Computed values

GFN1-xTB (tight binding) gives gallium monoarsenide (GaAs) (-1% biaxial strain in the (110) plane) an energy relative to the unstrained structure of 1.588 meV per atom and a mean in-plane stress σ$_{∥}$ (positive = tensile) of -1.075 GPa. DFT (PBE) gives tetragonal LaNi$_{2}$GaSi (No. 107) a volume of 17 Å³ per atom. PET-OMat-S (machine-learned potential) gives Sb₂TiAlO₆ (Pmm2, #25) (under 2.5 GPa pressure) a volume of 12 Å³ per atom. DFT (PBEsol) predicts that monoclinic ordered Ta$_{1.5}$Nb$_{0.5}$C (No. 6) has a density of states N(E) averaged over approximately E$_{F}$ ± 0.4 eV of 0.330 states/eV per atom and an energy relative to the P2/m ordering of -0.751 meV per atom. DFT (PBE) predicts that orthorhombic V$_{2}$TaNbO$_{8}$ (No. 44) has a volume of 11 Å³ per atom. DFT (PBE) gives Sr2ZrSnO6 (P4/mmm) (on the lattice of Sr2TiSnO6) a computed E$_{g}$ of 3.7 eV. PBE0@PBE gives rhombohedral BaGa$_{2}$ZrO$_{6}$ (No. 155) a computed E$_{g}$ of 5.2 eV. PET-OMAD-S (machine-learned potential) gives hcp copper (No. 194) (+2% biaxial strain in the (0001) plane) a volume of 12 Å³ per atom. In the lab, unstrained Cu (Fm-3m) shows a volume of 11.60 Å³/atom (diffraction). DFT (PBEsol) predicts that cubic VTiSi (No. 216) has a magnetization M of 1.1 Bohr magnetons per atom. DFT (PBEsol) gives rock salt zirconium(III) nitride (No. 225) (+2.25% uniaxial strain along [001]) a D$_{calc}$ of 7.287 g/cc, an average nearest-neighbor distance ⟨d$_{NN}$⟩ of 2.269 Å, a shortest N nearest-neighbour distance of 2.269 Å, a longest N bond length in the first coordination shell of 2.328 Å and an average Poisson strain of -0.348 %. Measurements on unstrained ZrN (Fm-3m) find a density of 7.32 g/cm³ (theoretical density). rigid-ion Morse (force field) predicts that rhombohedral Zn$_{2}$SnGeO$_{6}$ (No. 146) (+1.5% uniaxial strain along [0001]) has an energy relative to the unstrained structure of 2.073 meV per atom and a uniaxial stress (tension positive) of 4.381 GPa. optB88-vdW predicts that hcp titanium has a volume of 17 Å³ per atom. In the lab, Ti (P63/mmc) shows a volume of 17.64 Å³/atom (diffraction).